Simulation summary

Compound  Space group  System  expt.  Functional  Volume [Å³ per atom]
Sr2BaAsPO8  R3m  -  -  MACE-MPA-0 (machine-learned potential)  14
SrRhIrGe2  I-4m2  +1% biaxial strain in the (110) plane  -  r²SCAN  19
La3FeAl2O9  Cmmm  -1.6% uniaxial strain along [010]  -  PET-OMat-S (machine-learned potential)  11
ordered Ge0.75Si0.25C  P-6m2  +2% uniaxial strain along [11-20]  -  rev-vdW-DF2  15
B2 YbZn  Pm-3m  -  volume = 23.90 Å³/atom (diffraction)  HSE  25
C6H14N4O4Te2  P-1  -  -  r2SCAN+D3(BJ)  12
KScIn2Br6  R3  R3 order with 80% unlike pairs  -  GGA-PBEsol  34
Zr2IrNi3Si4  P-4m2  +1% biaxial strain in the (001) plane  -  r²SCAN  14
B2 HfRu  Pm-3m  +1.5% uniaxial strain along [111]  unstrained HfRu (Pm-3m): volume = 16.77 Å³/atom (diffraction)  PET-MAD-S 1.6 (machine-learned potential)  17
TaW3  Immm  -  -  GGA-PBEsol  16
CoFe2Si  Fm-3m  -  -  GGA-PBEsol  10
Ba6SiGeO2  I-42m  -1.5% uniaxial strain along [110]  -  GGA-PBEsol  29
SrHfPb2O6  P4mm  -  -  GGA-PBEsol  15
SbAsTe3  P21/m  -  -  SCAN+rVV10  31
Mg2CdSnSe4  Pmm2  -  -  GGA-PBEsol  22
NbPd5Si  P4/mmm  -  -  r²SCAN  15